Simulation summary

Task: estimate the HISS result for intermetallic Li3CeBi2 in P-3m1.
Answer: volume 24.0 Å³ per atom
Experiment gives Li3CeBi2 (P-3m1) a volume of 23.63 Å³/atom (200 K, diffraction).

Q: What does PBEsol give for Ca6S5Se in C2/m (-1% axial strain in the [100] direction)?
A: The volume is 22.7 Å³ per atom.

Task: estimate the LDA result for intermetallic WRu in Cmmm.
Answer: volume 14.3 Å³ per atom

Task: estimate the r²SCAN+rVV10 result for manganese iridium bromide (MnIrBr6) in R-3.
Answer: volume 25.0 Å³ per atom

Task: estimate the PET-OMat-S (machine-learned potential) result for chalcopyrite AgInS2 in I-42d ((001) in-plane biaxial strain of -3%).
Answer: volume 24.8 Å³ per atom
Experiment gives unstrained AgInS2 (I-42d) a volume of 24.16 Å³/atom (diffraction).

Task: estimate the PBEsol result for platinum zinc germanide (Pt2Zn2Ge) in P-3m1.
Answer: volume 16.1 Å³ per atom

Task: estimate the HSE12s result for CrMoRu in Imma.
Answer: volume 13.5 Å³ per atom

Q: What does PBEsol give for Tl2HfCl2Br4 in C2/m?
A: The volume is 29.9 Å³ per atom.

Q: What does r²SCAN+rVV10 give for CaPbHfZrO6 in Cm?
A: The volume is 13.4 Å³ per atom.

Task: estimate the rev-vdW-DF2 result for TaReS3Te in P3m1.
Answer: volume 19.9 Å³ per atom

Q: What does PBEsol give for PbCl2F in I4/mmm?
A: The volume is 31.9 Å³ per atom.

Task: estimate the r²SCAN+D3(BJ) result for Hg3As2I2 in C2/m (pressurized to 3 GPa).
Answer: volume 28.3 Å³ per atom

Q: What does PET-OMAD-S (machine-learned potential) give for intermetallic NiAu2Zn in P4/mmm?
A: The volume is 14.3 Å³ per atom.

Q: What does HSE06 give for TiV2C in Cmcm?
A: The volume is 11.3 Å³ per atom.

Task: estimate the r2SCAN result for copper zinc gallium telluride (CuZn2GaTe4) in I-42m ((100) in-plane biaxial strain of -0.8%).
Answer: volume 27.7 Å³ per atom

Task: estimate the PET-OMat-S (machine-learned potential) result for Ti2Pd2GeSi in R3m.
Answer: volume 17.3 Å³ per atom

Q: What does MS2 give for NaSrSeCl in R3m?
A: The volume is 28.1 Å³ per atom.

Q: What does PBEsol give for CeAu2Cd in Fm-3m?
A: The volume is 21.2 Å³ per atom.

Task: estimate the r2SCAN result for lutetium hafnium zirconium nitride (LuHfZr2N) in P4/mmm.
Answer: volume 19.3 Å³ per atom

Q: What does HSE06 give for cadmium mercury zinc sulfide (CdHgZn2S4) in R3m (-3% axial strain in the [11-20] direction)?
A: The volume is 22.5 Å³ per atom.

Task: estimate the HSE06 result for lanthanum yttrium vanadium oxide (LaYV2O8) in I-4m2 (pressurized to 9 GPa).
Answer: volume 13.3 Å³ per atom

Task: estimate the LDA result for intermetallic RuPt in Pmma.
Answer: volume 13.9 Å³ per atom

Q: What does PET-MAD-S 1.6+D3(BJ) (machine-learned potential) give for aluminum antimonide (AlSb)?
A: The volume is 29.1 Å³ per atom.
Experimentally, AlSb (F-43m) has a volume of 28.86 Å³/atom (diffraction).

Q: What does MS-B86bl give for GaAl2PSb2 in P3m1 (+1.2% biaxial strain in the (0001) plane)?
A: The volume is 27.3 Å³ per atom.

Task: estimate the PET-OMAD-S (machine-learned potential) result for intermetallic MgZr2In in Fm-3m.
Answer: volume 21.1 Å³ per atom

Q: What does PET-OMat-S (machine-learned potential) give for LiAg2SbS4 in I-4 (+1% axial strain in the [110] direction)?
A: The volume is 23.9 Å³ per atom.

Task: estimate the vdW-DF result for CoN in F-43m (at 6 GPa).
Answer: volume 9.8 Å³ per atom

Q: What does MS-B86bl give for cesium osmium fluoride (CsOsF6) in R-3m?
A: The volume is 22.0 Å³ per atom.

Task: estimate the PBEsol result for K2TlTaSe4 in I-42m.
Answer: volume 30.8 Å³ per atom

Q: What does HSE06 give for YFeSi2 in C2/m?
A: The volume is 16.0 Å³ per atom.

Q: What does HSE06 give for Li3LaP2 in P-3m1?
A: The volume is 17.6 Å³ per atom.

Task: estimate the r2SCAN result for intermetallic Sc3CoNi2 in P4/mmm (remark: doubtful).
Answer: volume 15.6 Å³ per atom